First-principles data

r²SCAN run on tetragonal perovskite SRO in No. 140, under uniaxial strain of +1.2% in the [100] direction finished: average volume per atom = 12.2 Å^3/atom; vs measured: unstrained SrRuO3 (Pnma): volume = 12.08 Å³/atom (diffraction)
Buckingham (force field) run on rutile (titanium dioxide) (remark: without LO-TO splitting) finished: ω_max(Γ) = 870 1/cm; vs measured: highest zone-centre phonon = 826 cm⁻¹ (rutile, Raman-active B2g mode)